Within DFT-HSE06, SrZnO2 (Pnma) is found to have a calculated Eg^dir of 3.84 eV. Measurements on SrZnO2 (Pnma) find a band gap of 3.95 eV (nanostructure, optical absorption edge).
Mg3BeGa4Mo3O16 (P63mc) (spin-restricted) was studied in DFT-HSE06, where its formation energy per atom equals -2.22 eV per atom.
Within DFT-HSE06, Hf3Ti7O20 (P2/c) is found to have a total magnetic moment per atom of 0.00 Bohr magnetons per atom.
YScTe2Se2 (P21/c) was studied in DFT-r2SCAN, where its formation energy per atom equals -1.52 eV per atom.
Within r2SCAN+rVV10, HfTa4As5(123) (I41) is found to have a surface energy σ of 2.00 J/m2.
2H-GaS was studied in DFT-HSE06, where its calculated Eg^dir equals 2.71 eV. As measured, it has a smallest direct gap of 2.79 eV (powder, diffuse reflectance).
Within DFT-r2SCAN, CsHgSbTe3 (Pbca) is found to have a density ρ of 5.87 g/cm^3, an energy relative to competing phases of -25 meV/atom and an atomisation energy per atom of 2.28 eV per atom.
Within DFT-HSE06, MgCdSb2 (P21/c) is found to have a calculated band gap of 0.90 eV.
Within DFT-r2SCAN, the (310) surface of Pt5Ga3 (Cmmm) is found to have a surface energy σ of 1.35 J/m2.
Within DFT-r2SCAN, AcN (Fm-3m) is found to have a density ρ of 9.44 g/cm^3, an energy relative to competing phases of 5 meV/atom and an atomisation energy per atom of 5.44 eV per atom.
Ti3Si(30-31) (P63/mmc) was studied in DFT-r2SCAN, where its surface energy σ equals 2.06 J/m2.
Within r2SCAN, for the best-conducting or the mean polarisation, CaMg3Cu20CdZn15 (R3m) (wavelength: 633, thickness: 10) is found to have an Epl of the lowest plasmon mode (best-conducting or average polarization) of 12.90 eV.